CdAsI in P2_1/m, -1.5% biaxial strain in the (001) plane / rVV10 / cell volume per atom: 34 Å³ per atom
SnGeS2Se2 in Cm / HSE06+D3 / calculated band gap E_g: 1.2 eV
Hf2Au4Cd3 in P-3m1 / PBEsol (remark: without LO-TO splitting) / highest phonon wavenumber at q = 0 (without LO–TO splitting): 143 cm-1
Sc2Zr2O7 in Fd-3m / PBEsol / effective mass of electrons: 0.65 m_0
D03-ordered triiron aluminide, +0.75% uniaxial strain along [110] / r²SCAN (remark: doubtful: the cells may differ in a second way, such as a distortion that only some of them made, so their differences needn't come from the stated change) / density of states within about 0.2 eV of the Fermi energy: 0.601 states/eV per atom / average electron speed at the Fermi level: 4.161 10⁵ m/s / spin polarization near the Fermi level: -43.51 % / largest on-site spin moment: 2.637 μB / orbital part of the moment on the most strongly magnetic element: 0.056 μB / strain-induced change in total energy: -9.422 meV/atom [experiment: unstrained Fe3Al (ordered bcc, Fm-3m): ordered moment 2.14 μB (for Fe, Fe site with eight Fe neighbours)]
sulvanite Cu3NbTe4 in P-43m / PBEsol+DMFT / calculated band gap E_g: 0.9 eV
Sc2MgO4 in Cmce / r²SCAN / cell volume per atom: 11 Å³ per atom
C6H2Cl2Te4 in P2_1/c / rVV10 / cell volume per atom: 20 Å³ per atom
NbSbO5 in P4/nmm / DSH / calculated band gap E_g: 5.1 eV
hafnium dodecaboride (HfB12) in Fm-3m / BEEF-vdW / calculated band gap E_g: 0.0 eV
SnPb3S2Se2 in Pmm2, +0.5% uniaxial strain along [100] / SOGGA / cell volume per atom: 26 Å³ per atom
PtCo6Ge4 in P3m1, +1.5% biaxial strain in the (0001) plane / PET-OMat-S (machine-learned potential) / cell volume per atom: 13 Å³ per atom
Ba3Zn2O5 in Immm / CHGNet 0.3.0 (machine-learned potential) / lowest optical-branch frequency at the BZ center (negative for an imaginary mode): -122.0 cm-1
C4H12CuN2O4 in P21/c, at 2 GPa / r²SCAN / hole effective mass (harmonic mean over directions): 4.665 m_0 / largest on-site spin moment: 0.622 μB
Ti3ZrHf4O4 in Cm, -0.8% biaxial strain in the (010) plane / PBEsol / density of states within about 0.4 eV of the Fermi energy: 0.372 states/eV per atom / strain-induced change in total energy: 2.243 meV/atom / avg. in-plane stress (+ = tension): -3.181 GPa
Co3GeTe4 in I-42m / PET-OMat-S (machine-learned potential) / bulk modulus K: 32 GPa
SnSrSe2 in Pmc2_1 / GLLB-SC / effective mass of electrons: 0.18 m_0
Sn2NiPd3Sb6 in R-3 / PBEsol / density of states within about 0.4 eV of the Fermi energy: 0.438 states/eV per atom
manganese tetraboride (MnB4) in Pnnm, +3% biaxial strain in the (100) plane / MS0 / density of states within about 0.2 eV of the Fermi energy: 0.095 states/eV per atom / spin polarization near the Fermi level: -13.30 % / largest on-site spin moment: 0.671 μB
rhombohedral barium bismuthate, -2% uniaxial strain along [0001] / AM05 / calculated band gap E_g: 0.4 eV
CdMg5Te6 in P3m1 / r²SCAN / cell volume per atom: 34 Å³ per atom
Sc2O3 in R-3 / LDA / calculated band gap E_g: 4.1 eV [experiment: Sc2O3 (Ia-3): band gap 5.7 eV]
Al3S4 in C2/m / LDA / formation energy per atom: -1.1 eV atom⁻¹
Ag2BeSiTe3S in P1 / r²SCAN / calculated direct gap E_g,dir: 1.546 eV
C6H11Cl3O2 in P2_1/c, at 1 GPa / HSE06+D3 / calculated direct gap E_g,dir: 7.475 eV
BaSr3Ti4O12 in Amm2 / PBEsol (remark: doubtful) / hole effective mass (harmonic mean over directions): 1.165 m_0
RhNi3Al4 in P4/mmm / N12-SX / cell volume per atom: 12 Å³ per atom
Mg5CdS5Se in P3m1 / PBEsol / formation energy per atom: -1.2 eV atom⁻¹
Al2InN2As in P3m1 / PBEsol / density of states within about 0.2 eV of the Fermi energy: 0.146 states/eV per atom
SrMgO4 in C2, +1.5% biaxial strain in the (100) plane, other dimensions held / PBEsol / hole effective mass (harmonic mean over directions): 1.809 m_0 / median optical transition energy E_med: 9.328 eV / strain-induced change in total energy: 3.417 meV/atom / avg. in-plane stress (+ = tension): 3.387 GPa
C5H5NO3 in Pnma / SevenNet-0+D3(BJ) (machine-learned potential) / cell volume per atom: 10 Å³ per atom [experiment: volume 10.29 Å³/atom (293 K, diffraction)]
ordered GeSe0.5Te0.5, freestanding sheet / LDA (remark: doubtful) / EA: 3.8 eV